DFT results

Formula	Space group	System	Method	Remark	Result	experiment
Ni2LaSi	R-3m, rhombohedral	-	vdW-DF2	doubtful: the average over energy may be far from the value at the Fermi level itself, and can even change the other way	DOS within ~0.2 eV of E_F 0.691 states/eV per atom	-
cotunnite-type ZrO2	Pnma	-	PET-OMat-S (machine-learned potential)	-	V/N 10.3 Å3/atom	ZrO2 (P21/c): volume 11.88 Å³/atom (diffraction)
MgLu2	P63/mmc, hexagonal	at the lattice parameters of Lu2In	DFT-r2SCAN	-	ρλ along the c-axis 22.62 10⁻¹⁶ Ω m²	-
Al2Ca2Se5	P-3m1, trigonal	(0001) biaxial strain, ε_∥ = +1.5%, ε_⊥ = 0	r2SCAN+D3(BJ)	without LO-TO splitting	highest phonon wavenumber at q = 0 (without LO–TO splitting) 467 1/cm	-
W3Ti	Fm-3m, cubic	-	EAM (force field)	-	V/N 16.3 Å3/atom	-
Rh10RuFe	C2/m, monoclinic	-	DFT-r2SCAN	not the ground state	volumetric mass density 12.04 g/cm^3; average distance from each atom to its closest neighbor 2.655 angstrom; a-axis length 7.587 angstrom; cell length b 7.608 angstrom; c-axis length 5.974 angstrom; lattice parameter β (conventional cell) 108.5 degrees	-
Zn2MgSSe2	Cm, monoclinic	-	DFT-PBEsol	-	theoretical minimum direct band gap 1.764 eV	-
Ge3Sn3Se2Te4	C2/m	-	DFT-r2SCAN	-	volumetric mass density 6.026 g/cm^3; average distance from each atom to its closest neighbor 2.873 angstrom; a-axis length 18.95 angstrom; cell length b 4.262 angstrom; c-axis length 8.762 angstrom; lattice parameter β (conventional cell) 104.6 degrees	-
WNb2C2	R3m, rhombohedral	-	DFT-PBEsol	without LO-TO splitting	highest phonon wavenumber at q = 0 (without LO–TO splitting) 646 1/cm	-
Ga4Al2As5Sb	P3m1	-	DFT-r2SCAN	-	a-axis length 4.054 angstrom; c-axis length 20.11 angstrom; volumetric mass density 4.811 g/cm^3; average distance from each atom to its closest neighbor 2.476 angstrom	-
AuGeTaO5	C2/c	on the lattice of AgGeTaO5	optB88-vdW	-	theoretical bandgap 0.89 eV	-
SrZrAs2O8	C2/m	at 4 GPa	LAK	-	theoretical bandgap 4.49 eV	-
TiHgCu2Se4	I-42m, tetragonal	-	DFT (LDA)	-	theoretical minimum direct band gap 0.265 eV	-
ordered InP0.2As0.4Sb0.4	Imm2, orthorhombic	-	DFT-r2SCAN	-	a-axis length 4.417 angstrom; cell length b 22.06 angstrom; c-axis length 6.245 angstrom; volumetric mass density 5.449 g/cm^3; average distance from each atom to its closest neighbor 2.651 angstrom; shortest In–neighbor distance in the first coordination shell 2.573 angstrom	-
CrB-type VB	-	-0.8% [010] uniaxial strain	LAK	-	DOS within ~0.2 eV of E_F 0.287 states/eV per atom; average electron speed at the Fermi level 4.075 10⁵ m/s; energy relative to the unstrained structure 1.303 meV per atom; axial stress under uniaxial loading (tensile positive) -5.330 GPa	-
Pt3AlMo4	Amm2, orthorhombic	-	HSE03+SOC	-	V/N 15.0 Å3/atom	-
A15 V3Ge	Pm-3n, cubic	strained +2.4% in shear between [001] and [110]	HSEsol	-	theoretical bandgap 0.00 eV	unstrained V3Ge (A15, Pm-3n): band gap 0 eV (a metal, no gap)
In2PdY3	P-3m1, trigonal	-	DFT-r2SCAN	without LO-TO splitting	highest phonon wavenumber at q = 0 (without LO–TO splitting) 176 1/cm	-
beta-MoSi2	-	-	PBEsol+DMFT	-	long-time d-shell moment in the paramagnet (maximum over sites) 0.062 μB; largest instantaneous d-shell magnetic moment 1.677 μB	-
Y3Ag2Al	P-3m1	-	GAM	-	DOS within ~0.2 eV of E_F 0.968 states/eV per atom	-
cubic spinel In2CdO4	-	+0.5% [001] uniaxial strain	DFT-PBEsol	-	lowest ω_opt(Γ) (< 0 if imaginary) 81.94 1/cm	-
ordered Sc0.5Al0.5N	R-3m, rhombohedral	-	DFT-PBEsol	-	formation energy -1.67 eV atom⁻¹	-
Cl	Cmce, orthorhombic	P = 4 GPa	rVV10	-	theoretical minimum direct band gap 1.982 eV	-
TlGeSbI6	P312, trigonal	-	DFT-PBEsol	-	compression modulus 15 GPa	-